[PBEsol] Ga2Zr4CN in P-3m1, trigonal (remark: without LO-TO splitting): highest phonon wavenumber at q = 0 (without LO–TO splitting) = 589 cm-1
[MACE-MPA-0 (machine-learned potential)] CdMnCr4Se8 in F-43m, on the lattice of MgMnCr4Se8 (remark: without LO-TO splitting): highest phonon wavenumber at q = 0 (without LO–TO splitting) = 273 cm-1
[PBEsol] CrWHf4 in P4/mmm, tetragonal (remark: without LO-TO splitting): highest phonon wavenumber at q = 0 (without LO–TO splitting) = 163 cm-1
[PBEsol] Sn2Pb3S4Se in R3m, rhombohedral, +1.6% biaxial strain in the (0001) plane (remark: without LO-TO splitting): highest phonon wavenumber at q = 0 (without LO–TO splitting) = 226 cm-1
[r²SCAN] BaSbO3 in R-3, rhombohedral (remark: without LO-TO splitting): highest phonon wavenumber at q = 0 (without LO–TO splitting) = 606 cm-1 [expt.: BaSbO3 (breathing-distorted cubic perovskite, Fm-3m): highest zone-centre phonon = 672 cm⁻¹ (powder, Raman scattering)]
[r²SCAN] TeO2 in C2, monoclinic, at 6 GPa (remark: without LO-TO splitting): highest phonon wavenumber at q = 0 (without LO–TO splitting) = 764 cm-1 [expt.: TeO2 (P41212): highest zone-centre phonon = 786 cm⁻¹ (at 85 K, by Raman scattering, on a single crystal)]
[SevenNet-l3i5 (machine-learned potential)] HgNi2FeN in P4/mmm, tetragonal (remark: without LO-TO splitting): highest phonon wavenumber at q = 0 (without LO–TO splitting) = 479 cm-1
[MACE-MPA-0+D3(BJ) (machine-learned potential)] IrNaTe2 in P63/mmc, hexagonal (remark: without LO-TO splitting): highest phonon wavenumber at q = 0 (without LO–TO splitting) = 169 cm-1
[SevenNet-l3i5+D3(BJ) (machine-learned potential)] Zr3S2Se4 in R3, rhombohedral, at 1 GPa (remark: without LO-TO splitting): highest phonon wavenumber at q = 0 (without LO–TO splitting) = 334 cm-1
[r2SCAN+D3(BJ)] HfMgO3 in C2/m, monoclinic (remark: without LO-TO splitting): highest phonon wavenumber at q = 0 (without LO–TO splitting) = 733 cm-1
[r²SCAN] CdThNAs in R-3m, rhombohedral, +0.75% uniaxial strain along [11-20] (remark: without LO-TO splitting): highest phonon wavenumber at q = 0 (without LO–TO splitting) = 540 cm-1
[PBEsol] Sc2Sr3O5Te in P4/mmm, tetragonal (remark: without LO-TO splitting): highest phonon wavenumber at q = 0 (without LO–TO splitting) = 739 cm-1